DFT results

PBEsol gives Sr5MgSn2O [Cm] a ρ of 4.505 g/cm³, a mean nearest-neighbour (NN) spacing of 2.641 angstrom, a lattice parameter a of 12.08 angstrom, a cell parameter along the b axis of 7.424 angstrom, a c-axis length of 5.917 angstrom and a lattice angle β of the conventional cell of 96.06 °. r²SCAN gives OsRu₃P₂O₁₀ [C2/m, monoclinic] a ρ of 6.450 g/cm³, a mean nearest-neighbour (NN) spacing of 1.733 angstrom, a lattice parameter a of 13.74 angstrom, a cell parameter along the b axis of 5.392 angstrom, a c-axis length of 5.405 angstrom and a lattice angle β of the conventional cell of 113.1 °. PBEsol predicts that intermetallic Hf₅Ru₄Ni (110) [P4/mmm, tetragonal] (9.0 Å film) has a work function φ of 4.36 eV. vdW-DF2 predicts that the (10-11) face of calcium zinc phosphide CaZn₂P₂ [P-3m1, trigonal] (12.3 Å film) has an ionization energy of 5.11 eV. As measured, CaZn2P2 (P-3m1) has an ionisation energy of 5 eV (powder, photoelectron yield spectroscopy). r²SCAN predicts that Nb2CrFe2Ru [C2/m] (remark: doubtful) has a DOS within ~0.4 eV of EF of 1.062 states/eV per atom, a DOS spin polarization near EF of -15.31 % and a maximum local spin moment of 2.012 Bohr magnetons. WC predicts that BaYIn2 [P4/mmm] (remark: doubtful: it includes the strain energy of another functional's geometry) has a formation energy of -0.49 eV per atom. r²SCAN gives α-uranium trioxide (10-10) [P-3m1, trigonal] (19.5 Å film) an ionization energy of 7.70 eV. HSEsol predicts that intermetallic Mg₄Sn₃ (100) [Immm, orthorhombic] (8.1 Å film) (remark: doubtful: it includes the strain energy of another functional's geometry) has a specific surface energy of 0.70 J/m^2. HSE12 predicts that intermetallic TiTa (100) [Cmmm, orthorhombic] (4.6 Å film) has a computed electronic band gap of 0.00 eV. PBEsol+DMFT predicts that iron substituting for cadmium in chalcopyrite cadmium germanium phosphide [I-42d, tetragonal] (1 in 8) has a maximum dynamically screened moment of a d shell in the paramagnetic state of 3.770 Bohr magnetons and a largest instantaneous d-electron local moment of 3.821 Bohr magnetons. PBEsol predicts that the lithium silver mercury bromide LiAgHgBr₄ [I-4, tetragonal] has a ⟨ε∞⟩ of 4.307 and an orientationally averaged refractive index in the long-wavelength limit of 2.075. PBEsol gives SrCuSi3 [I4mm] a DOS within ~0.4 eV of EF of 0.220 states/eV per atom. vdW-DF2 gives a neutral selenium antisite on the gallium site (site 1 of 4) in ordered GaTe₀.₂₅Se₀.₇₅ [P2₁/m, monoclinic] (32-atom cell, from the pure elements) (remark: doubtful: it includes the strain energy of another functional's geometry) an energy of formation of 2.47 eV. r²SCAN predicts that CuAgGeSe₃ [Cc, monoclinic] has a shortest interatomic distance of 2.340 angstrom. r²SCAN predicts that the (010) surface of Y4SnTe4 [C2/m] (8.6 Å film) has a specific surface energy of 0.79 J/m^2. rVV10 predicts that UCoGa5 [P4/mmm] has a DOS within ~0.4 eV of EF of 1.039 states/eV per atom.